Simulation summary

PBEsol gives CrCo8 in I4/mmm (remark: doubtful) a net spin moment of 0.96 μB/atom. rev-vdW-DF2 predicts that Mo3S4Se2 in Cm (-1.5% biaxial strain in the (001) plane) has a hole effective mass (harmonic mean over directions) of 0.821 m0, an E(ε) − E(0) of 3.768 meV per atom and a direction-averaged in-plane stress σip (positive for tension) of -2.088 GPa. PBEsol gives Sr3Bi2O8 in R-3m a lowest zone-center optical phonon frequency (negative if imaginary) of -128.8 cm^-1. r2SCAN predicts that Au2Cu in Cmcm (-1% biaxial strain in the (001) plane) has a density of states within about 0.2 eV of the Fermi energy of 0.251 states/eV per atom, an E(ε) − E(0) of 1.608 meV per atom and a direction-averaged in-plane stress σip (positive for tension) of -1.544 GPa. r2SCAN predicts that FePt3Pd8 in P2/m has a density of states within about 0.4 eV of the Fermi energy of 1.065 states/eV per atom, a spin polarization around the Fermi energy of -23.28 % and a maximum site-projected spin moment of 3.517 μB. PBEsol gives hexagonal Al4SiC4 an average volume per atom of 11.3 Å3/atom. In the lab, Al4SiC4 (P63mc) shows a volume of 11.20 Å³/atom (298 K, diffraction). rev-vdW-DF2 predicts that Mo2SSe3 in Pm has an average volume per atom of 20.4 Å3/atom. MGGAC predicts that M'-yttrium tantalate (+1.2% shear strain between [010] and [001]) has a calculated band gap of 4.80 eV. In experiments on YTaO4 (P2/c), the optical gap is 5.1 eV (at an unstated temperature, from absorption and luminescence, on a powder). r2SCAN predicts that Cu2ZnZrSe4 in Aem2 has a calculated band gap of 0.00 eV. PET-OMat-S (machine-learned potential) gives Zr4CuZnGa2 in R-3m (remark: without LO-TO splitting) a highest-frequency Γ mode without LO–TO splitting of 204 cm^-1. PBEsol predicts that VPtGe in P21/m has a B0 of 206 GPa. rev-vdW-DF2 gives Ba2SnI6 in R-3m (remark: doubtful) a hole effective mass (harmonic mean over directions) of 1.480 m0. r2SCAN predicts that PrMnTiSn2 in I-4m2 (remark: doubtful) has an average volume per atom of 24.0 Å3/atom. PBEsol gives MnRuRhGe in F-43m a density of states within about 0.2 eV of the Fermi energy of 0.595 states/eV per atom, an average electron speed at the Fermi level of 2.291 10⁵ m/s, a spin polarization around the Fermi energy of 95.12 %, a shear modulus (VRH average) of 99.10 GPa, a Young's modulus E in the Hill approximation of 261.0 GPa and a C11 of 331.9 GPa. TASK gives LuAgSe2 in P-421m a hole effective mass (harmonic mean over directions) of 0.519 m0. HSE06 gives Rb2Zn3Cd5P2As4 in Fmm2 (on the lattice of Cs2Zn3Cd5P2As4) a calculated Eg (direct) of 0.946 eV. PBEsol predicts that BaAu2 in Imma (on the lattice of BaHg2) has a density of states within about 0.4 eV of the Fermi energy of 0.342 states/eV per atom. r2SCAN predicts that TiPt8 in I4/mmm has an average volume per atom of 15.2 Å3/atom. Measurements on it find a volume of 14.96 Å³/atom (diffraction). TM gives Cd7S5SeTe in R3m a density of states within about 0.4 eV of the Fermi energy of 0.102 states/eV per atom. HSE06+D3 predicts that C4H5ClN2O4 in P21/c has an average electron effective mass of 6.33 m0. r2SCAN gives LaGeBi2 in P4/mmm an E_f of -0.47 eV/atom. SevenNet-l3i5 (machine-learned potential) gives In3GaAl2As6 in Cm (+2.4% biaxial strain in the (001) plane, other dimensions held) an E(ε) − E(0) of 11.59 meV per atom and a direction-averaged in-plane stress σip (positive for tension) of 2.767 GPa. SevenNet-l3i5 (machine-learned potential) gives H4Pb2CuO4I2 in P4mm a B0 of 25 GPa. GFN1-xTB (tight binding) gives SnPb7Se4Te4 in Pm (-2.4% biaxial strain in the (010) plane) an average volume per atom of 26.6 Å3/atom. HSE06 predicts that Ta5Re3 in P4/mmm has an E_f of -0.53 eV/atom. r2SCAN predicts that Pt5Cu7 in Cmmm (on the lattice of Ni5Cu7) has a B0 of 496 GPa. r²SCAN+D3(BJ) gives ordered SnS1.5Se0.5 in P-1 (-2.4% biaxial strain in the (001) plane) an E(ε) − E(0) of 7.607 meV per atom and a direction-averaged in-plane stress σip (positive for tension) of -2.158 GPa. SCAN gives ordered Cs0.75Rb0.25Br in Im-3m an average volume per atom of 38.8 Å3/atom. HISS+SOC gives InSiGe2C3N in Pm (on the lattice of GaSiGe2C3N) an average electron effective mass of 0.38 m0. PET-OMat-S (machine-learned potential) predicts that Ta2Ru7Co in P3m1 has a lowest zone-center optical phonon frequency (negative if imaginary) of 25.47 cm^-1. PET-OMat-S (machine-learned potential) gives triclinic copper tungstate an average volume per atom of 11.8 Å3/atom. Experimentally, CuWO4 (P-1) has a volume of 11.10 Å³/atom (diffraction). r2SCAN gives CoPd2NiSi4 in Pm a smallest first-neighbour distance of nickel of 2.275 Å and a longest Ni–neighbour distance in the first coordination sphere of 2.817 Å.